formula & symmetry & case & functional & remark & result & experiment \\
\hline
monoclinic HfTa$_{3}$C$_{4}$ (hafnium tantalum carbide) & C2/m, no. 12 & - & LDA & - & electronic DOS in a window of about ±0.2 eV centered on the Fermi energy 0.295 states/eV per atom & - \\
trigonal TiCoNiSi$_{6}$ (titanium cobalt nickel silicide) & P3m1, no. 156 & - & PET-OMat-S (machine-learned potential) & - & volume 14 Å^3/atom & - \\
tetragonal Co$_{2}$NiSi$_{6}$ (cobalt nickel silicide) & I4/mmm, no. 139 & - & PET-OMat-S (machine-learned potential) & - & volume 13 Å^3/atom & - \\
RhCo & R-3m & - & revPBE & - & total magnetic moment per atom 0.0 μB per atom & - \\
Co3Pt2Pd & P4/mmm & -1.6% uniaxial strain along [110] & PBEsol & - & total magnetic moment per atom 1.1 μB per atom & - \\
C54 titanium disilicide & Fddd, no. 70 & +1% uniaxial strain along [001] & PET-OMat-S (machine-learned potential) & - & volume 14 Å^3/atom & unstrained TiSi2 (Fddd): volume = 14.14 Å³/atom (diffraction) \\
Pt2PdNiSi4 & Pm & +2% biaxial strain in the (100) plane, other dimensions held & PBEsol & - & mean nearest-neighbour distance 2.392 Å; d$_{min}$(Si–first shell) 2.359 Å; longest Si–X distance (X = first-shell neighbor) 2.760 Å & - \\
AlB2-type tantalum diboride & - & at 2 GPa & MACE-MPA-0 (machine-learned potential) & - & volume 9 Å^3/atom & TaB2 (P6/mmm) at ambient pressure: volume = 8.98 Å³/atom (diffraction) \\
monoclinic Ge1 S2 Sn1 Te2 & Pm, no. 6 & at 3 GPa & PBE+D3 & - & volume 24 Å^3/atom & - \\
cubic Ti$_{6}$IrAg intermetallic & Pm$\bar{3}$, no. 200 & - & MACE-MPA-0 (machine-learned potential) & - & ΔH$_{f}$ -0.3 eV/atom & - \\
cubic perovskite KPbCl$_{3}$ & - & - & PET-OMAD-S (machine-learned potential) & - & wavenumber of the lowest-lying optical phonon at the Brillouin zone centre (negative if imaginary) -72.62 1/cm & - \\
rhombohedral CoCu$_{3}$Al$_{3}$ intermetallic & R3m, no. 160 & -1.2% biaxial strain in the (0001) plane & PBEsol & - & volume 12 Å^3/atom & - \\
orthorhombic SrAl$_{2}$HfO$_{6}$ (strontium aluminum hafnium oxide) & Imm2, no. 44 & -1.5% uniaxial strain along [100] & SevenNet-0+D3(BJ) (machine-learned potential) & - & volume 10 Å^3/atom & - \\
tetragonal B1 C1 Zr2 & P4/mmm, no. 123 & - & r²SCAN & - & elastic Debye temperature θ$_{D}$ 617.3 K & - \\
orthorhombic Ge1 O4 Si1 & Cmmm, no. 65 & -1.5% uniaxial strain along [001] & PBE & without LO-TO splitting & maximum zone-center phonon frequency (no LO-TO splitting) 850 1/cm & - \\
trigonal Mo2 S3 Te1 & P3m1, no. 156 & -4.5% biaxial strain in the (0001) plane & GW (G0W0 from LDA) & - & theoretical minimum direct energy gap 1.306 eV & - \\
rhombohedral Ti$_{5}$Mn$_{2}$C$_{3}$ (titanium manganese carbide) & R$\bar{3}$m, no. 166 & - & PBE & - & volume 13 Å^3/atom & - \\
tetragonal Mg$_{2}$Zn$_{3}$O$_{5}$ (magnesium zinc oxide) & I$\bar{4}$m2, no. 119 & +0.75% uniaxial strain along [001] & LDA & - & harmonic average of the effective mass of holes over crystal directions 0.818 m0 & - \\
RuO4 & C2/c & - & r2SCAN+D3(BJ) & - & a 9.142 Å; unit-cell edge length b 4.307 Å; cell length c 8.270 Å; density 3.768 g/cm3; mean nearest-neighbour distance 1.688 Å; angle β between the conventional lattice vectors a and c 116.7 ° & density = 3.29 g/cm³ (monoclinic, relative density) \\
orthorhombic Pb$_{2}$LaTaO$_{6}$ (lead lanthanum tantalum oxide) & Pmm2, no. 25 & - & PBE & - & theoretical bandgap energy 1.8 eV & - \\
HfCoNiSi2 & I-4m2 & -1.5% uniaxial strain along [001] & PBE & - & electronic DOS in a window of about ±0.2 eV centered on the Fermi energy 0.597 states/eV per atom; spin polarization ratio near the Fermi energy -5.40 %; max. atomic spin moment m$_{s}$ 0.521 Bohr magnetons; strain energy per atom 2.074 meV per atom; uniaxial tensile stress (negative in compression) -2.942 GPa & - \\
trigonal Li$_{6}$In$_{5}$Ga intermetallic & P3m1, no. 156 & - & PBE & - & volume 20 Å^3/atom & - \\
Y2GeSiO7 & Cm & +1.5% uniaxial strain along [001] & r²SCAN & - & volume 14 Å^3/atom & - \\
orthorhombic Ge2 S1 Se1 & Amm2, no. 38 & - & rev-vdW-DF2 & - & ΔH$_{f}$ -0.3 eV/atom & - \\
NiAs-type NiTe & P63/mmc & - & vdW-DF-cx & - & volume 18 Å^3/atom & volume = 18.15 Å³/atom (diffraction) \\
MgLi & Pm-3m & on the lattice of MgAg & PET-OMAD-S (machine-learned potential) & - & bulk modulus 38 GPa & - \\
4H-SiC & P63mc & -0.75% biaxial strain in the (0001) plane & PBE & - & volume 10 Å^3/atom & unstrained SiC (R3m): volume = 10.35 Å³/atom (diffraction) \\
cubic yttrium platinum antimonide & F$\bar{4}$3m, no. 216 & +2% biaxial strain in the (001) plane, other dimensions held & PET-OMat-S (machine-learned potential) & - & wavenumber of the lowest-lying optical phonon at the Brillouin zone centre (negative if imaginary) 108.9 1/cm & - \\
trigonal MoNb$_{2}$N$_{3}$ (molybdenum niobium nitride) & P$\bar{3}$m1, no. 164 & - & PBEsol & - & ΔH$_{f}$ -0.9 eV/atom & - \\
tetragonal C5 Ge1 Si4 & I$\bar{4}$m2, no. 119 & - & PBE & - & static k value 11 & - \\
WMo3N4 & P3m1 & +1.6% biaxial strain in the (0001) plane & optB88-vdW & - & electronic DOS in a window of about ±0.4 eV centered on the Fermi energy 0.395 states/eV per atom & - \\
monoclinic NbVO$_{5}$ (niobium vanadium oxide) & Cc, no. 9 & +1.5% uniaxial strain along [001] & PBE & - & theoretical bandgap energy 2.0 eV & - \\